DFT results

sodium metathioborate (space group #14), (110) surface, film thickness 8.5 Å by DFT-LDA => theoretical smallest valence-to-conduction band gap at the same k-point 2.011 eV
ordered In₀.₅Al₀.₅P (space group #26), (110) surface, film thickness 10.4 Å by r2SCAN meta-GGA => theoretical smallest valence-to-conduction band gap at the same k-point 1.880 eV [experiment: In0.5Al0.5P (alloy, F-43m): smallest direct gap 2.69 eV (film, 5 K)]
manganese(II) selenide (space group #164), neutral missing Se atom (v_{Se}), 36-site supercell, μ_Se at the Se-rich limit by DFT-LDA (remark: doubtful: it includes the strain energy of another functional's geometry) => formation energy E_f 3.66 eV
chalcopyrite silver indium telluride, (110) surface, film thickness 4.6 Å by DFT (PBE) => conduction band minimum below the vacuum level 3.89 eV
TiGeO₄ (space group #65), neutral missing Ti atom (v_{Ti}), relative to the pure elements, supercell of 24 atoms by DFT-LDA (remark: doubtful: it includes the strain energy of another functional's geometry) => formation energy E_f 15.61 eV
Nb₆CN₂ (space group #162) by LAK => theoretical band gap E_g 0.00 eV
Ga₅AlAs₆ (space group #156), neutral missing Ga atom (v_{Ga}) (site 1 of 5), relative to the pure elements, supercell of 48 atoms by DFT (PBEsol) => formation energy E_f 3.08 eV
ordered GaP₀.₅Sb₀.₅ (space group #156), (11-20) surface, film thickness 4.1 Å by PW91 (remark: doubtful: it includes the strain energy of another functional's geometry) => surface energy per unit area 0.34 J m-2